Simulation summary

crystal  space group  system  experiment  method  result
CdMg₄Te₅  I4̄  -  -  r²SCAN  V/N 34 Å³/atom
Ni7PdSi8  P-1  (11-2) surface, no spin  -  r²SCAN  surface energy σ 1.7 J/m²
orthorhombic antiperovskite Ba₃GeO  -  -  -  r2SCANh  total magnetic moment per atom 0.0 μB/atom
Sn₈FeMn₂Mo  P422  -  -  r²SCAN  largest atom-resolved magnetic moment 3.77 μ_B; volume magnetization μ0M 0.43 T; unsigned degree of spin polarisation at EF 24 %; energy of the lowest non-ferromagnetic order relative to the ferromagnetic state 6 meV per magnetic atom
(111)-oriented Lu₂CaO₄ surface  Fd3̄m  -  -  r²SCAN  surface energy σ 1.7 J/m²
gold (Au)  P6₃/mmc  -  Au (Fm-3m): volume = 16.88 Å³/atom (293 K, diffraction)  r2SCAN+rVV10  V/N 19 Å³/atom
Ta₂Zr₃C₂N₂  P3̄m1  isolated Cu impurity  -  r²SCAN  solution energy of Cu relative to its pure element 2.13 eV; ΔH_sol(Cu) at saturation 2.13 eV; relaxation volume of the Cu solute -1.6 Å^3; ΔH_sol(saturation) − ΔH_sol(elemental reference) 0.00 eV
WZn₄N₄Te  I4̄  -  -  r²SCAN  shear modulus μ 53 GPa; E 139 GPa